* Y2Sc3N5 (R-3m), under biaxial strain of -1.5% in the (10-10) plane: SevenNet-l3i5 (machine-learned potential) strain energy E_s 6.956 meV atom⁻¹, mean in-plane stress (negative in compression) -5.924 GPa
* ordered PbSe0.5Te0.5, 2D sheet: rev-vdW-DF2 effective mass of electrons 0.15 m₀
* Nb3VSe8 (P3m1), +3.38% shear strain between [0001] and [1-100]: DFT-PBE net spin moment 0.08 μB/atom
* ordered Ga0.25Al0.75N (P-43m): GW (G0W0 from PBE) calculated E_g (direct) 4.723 eV; vs expt.: Ga0.25Al0.75N (alloy, wurtzite, P63mc): band gap = 5.25 eV (film, 300 K, deep-UV photoluminescence)
* ordered Sn0.5Si0.5O2 (Cmmm), at the lattice parameters of TiSiO4: DFT-PBEsol min. optical phonon freq. at Γ (imag. as negative) -37.90 cm-1, average electronic part of the relative permittivity 3.779, static refractive index n(0) averaged over directions 1.944
* LiNbO3 (C2/m): HSE06@PBE calculated band gap 5.61 eV; vs expt.: LiNbO3 (R3c): band gap = 3.76 eV (powder, diffuse reflectance)
* Sb2S3 (R-3m), under biaxial strain of +0.75% in the (0001) plane: PBE+D3(BJ) unit cell dimension a 3.909 angstrom, lattice parameter c 26.96 angstrom, density 4.745 g/cm3, ⟨d_NN⟩ 2.711 angstrom, shortest bond length from Sb to its first coordination sphere 2.670 angstrom, maximum first-shell bond length around antimony 2.875 angstrom; vs expt.: unstrained Sb2S3 (orthorhombic, Pnma): density = 4.562 g/cm³ (298 K)
* Pb3SnRu2O9 (P4/mmm), under biaxial strain of +4.5% in the (001) plane, other dimensions fixed: PET-OMat-S (machine-learned potential) strain energy E_s 49.21 meV atom⁻¹, mean in-plane stress (negative in compression) 11.76 GPa
* TaNbV3Mn (R3m): DFT-PBE volume per atom 14.7 Å3/atom
* Nb5Ga13 (Cmmm), ε_[001] = -3%, uniaxial: PET-OMAD-S (machine-learned potential) volume per atom 15.5 Å3/atom; vs expt.: unstrained Nb5Ga13 (Cmmm): volume = 15.99 Å³/atom (diffraction)
* Co3Pd2 (C2/m): LDA (VWN) average DOS within approximately ±0.2 eV of the Fermi level 0.971 states/eV per atom, spin polarization P close to the Fermi level -71.53 %, largest on-site spin moment 1.808 Bohr magnetons
* Ba2CuO3 (Immm): DFT-PBEsol density 6.385 g/cm3, ⟨d_NN⟩ 2.186 angstrom, unit cell dimension a 3.783 angstrom, b-axis lattice constant 4.098 angstrom, lattice parameter c 12.96 angstrom, mean bond length between the Ba site and its 7 nearest neighbours 2.740 angstrom